DFT results

RhNi2Sn (P4/mmm)
functional: TASK
net spin moment: 0.3 μB per atom

tetragonal As1 Gd1 Hg1 O1 (P4/nmm)
functional: LC-ωPBE
net spin moment: 1.8 μB per atom

awaruite (Ni3Fe), +4.5% biaxial (111) strain at constant perpendicular cell length
functional: DFT-HSE06
net spin moment: 1.5 μB per atom
lab value: unstrained Fe0.25Ni0.75 (Pm-3m): saturation moment per atom 1.22 μB (single crystal, 300 K, atomically ordered, volume magnetization)

cubic Co1 Ga1 Ni1 Ta1 (F-43m), lattice fixed to that of TaCoNiAl
functional: DFT-HSE06
net spin moment: 0.5 μB per atom

orthorhombic Bi1 Ni2 O8 Sb1 (Imm2)
functional: DFT-PBEsol
net spin moment: 0.1 μB per atom

hexagonal Ir1 Ni5 (P-62m)
functional: DFT-PBEsol
net spin moment: 0.6 μB per atom

orthorhombic Co1 Fe3 (Immm)
functional: DFT-PBEsol
net spin moment: 2.3 μB per atom
lab value: Co1 Fe3 (phase not stated): saturation moment per atom 2.5 μB (approximate peak value of Fe-Co alloys near this composition)

MnCo2Al (Fm-3m), +1.6% biaxial strain in the (110) plane
functional: DFT-PBEsol
net spin moment: 1.0 μB per atom
lab value: unstrained MnCo2Al (L2_1 Heusler, Fm-3m): saturation moment per atom 1.01 μB

MnRhCoGe (F-43m)
functional: DFT-HSE06
net spin moment: 1.3 μB per atom
lab value: saturation moment per atom 1.225 μB (LiMgPdSn-type (Y-type) cubic Heusler, 5 K, vibrating sample magnetometry up to 50 kOe)

Ti2Cu3Ni (Cmmm), on the lattice of Ti2Cu3Al
functional: HSE12s
remark: doubtful: it relaxed to a cell whose proportions differ from the given one's by over 8%
net spin moment: 0.7 μB per atom

trigonal Mn1 N2 Se2 (P-3m1)
functional: DFT (LDA)
net spin moment: 0.6 μB per atom

tetragonal Ge1 La1 Mn2 Si1 (I4mm)
functional: DFT-PBEsol
net spin moment: 0.7 μB per atom

cubic Fe3 Ge1 (Pm-3m)
functional: DFT (LDA)
net spin moment: 1.4 μB per atom
lab value: saturation moment per atom 1.65 μB (cubic)

rhombohedral In4 Mg1 Mn1 Se8 (R3m)
functional: DFT-PBEsol
remark: not the ground state
net spin moment: 0.3 μB per atom

orthorhombic Al4 Co1 Ni2 Ru1 (Amm2)
functional: DFT-r2SCAN
net spin moment: 0.1 μB per atom

tetragonal Co2 Pt5 Sn1 (I4/mmm)
functional: WC
net spin moment: 0.6 μB per atom

triclinic Ag1 Co9 Cu2 (P-1)
functional: DFT-PBEsol
net spin moment: 1.2 μB per atom

Am1 I1 O1, free-standing 2D crystal
functional: PBEsol+U
net spin moment: 2.0 μB per atom

orthorhombic Fe3 Ni7 Pd1 Pt1 (Pmmm)
functional: BLYP
net spin moment: 1.2 μB per atom

orthorhombic Al1 Co6 Sn5 (Cmmm)
functional: DFT-PBEsol
net spin moment: 0.3 μB per atom

tetragonal Al1 Co2 Hf1 (P4/mmm)
functional: AM05+SOC
net spin moment: 0.0 μB per atom
lab value: Al1 Co2 Hf1 (Fm-3m): saturation moment per atom 0.205 μB

hexagonal Ge1 Mn1 Ni1 (P6_3/mmc)
functional: HISS
net spin moment: 1.4 μB per atom

monoclinic Hf2 Se8 V1 Zr1 (C2/m)
functional: r²SCAN+rVV10
net spin moment: 0.1 μB per atom

hexagonal Mo3 Ni2 O8 (P6_3mc), +2% strain applied along the [0001] axis
functional: DFT-HSE06
remark: doubtful: a label or description may not fit the structure that was computed
net spin moment: 0.3 μB per atom